DFT results

- Hg3Cd3Sb2Br6 in P-3m1: r²SCAN+rVV10 calculated direct gap Eg^dir 1.80 eV
- Lu₂Se₂ClF in Cmcm: DFT-HSE06 calculated direct gap Eg^dir 3.52 eV
- La₂(SO₄)₃ in C2/c: DFT-HSE06 calculated direct gap Eg^dir 7.45 eV
- RbTiO(BO₃) in P3: DFT-HSE06 calculated direct gap Eg^dir 5.29 eV
- AgErTe2 in P-421m: r²SCAN+rVV10 (remark: 4f levels left out) calculated direct gap Eg^dir 1.07 eV
- NaMgZn₃P₃ in R3m: DFT-PBEsol calculated direct gap Eg^dir 1.17 eV
- Li₂Ca(SO₄)₂ in C2/c: DFT-HSE06 calculated direct gap Eg^dir 8.05 eV
- Rb₂PtTe₂ in Immm: DFT-HSE06 calculated direct gap Eg^dir 2.30 eV
- NaSrCoH₆ in F-43m: DFT-HSE06 calculated direct gap Eg^dir 4.47 eV
- ZnTaF₆ in R-3m: DFT-HSE06 calculated direct gap Eg^dir 4.92 eV, mass per unit volume 3.47 g cm⁻³
- BaC4O4 in I4/mcm: DFT-HSE06 calculated direct gap Eg^dir 4.28 eV, mass per unit volume 3.25 g cm⁻³, energy above the convex hull of competing phases 318 meV atom⁻¹
- ZnCN2 in I-42d: DFT-HSE06 calculated direct gap Eg^dir 5.30 eV
- NaAlSnS₄ in I-4: DFT-HSE06 calculated direct gap Eg^dir 3.91 eV
- orthorhombic CdSnO₃: DFT-HSE06 calculated direct gap Eg^dir 2.61 eV, calculated fundamental gap including spin–orbit effects 2.61 eV, mass per unit volume 7.68 g cm⁻³, energy above the convex hull of competing phases 29 meV atom⁻¹; vs lab value: band gap 3.0 eV (powder), density 7.615 g/cm³ (perovskite type, X-ray cell volume)
- Al₂Si₂O₅(OH)₄ in P1: DFT-HSE06 calculated direct gap Eg^dir 7.17 eV
- KPbF₃ in R3c: DFT-HSE06 calculated direct gap Eg^dir 5.73 eV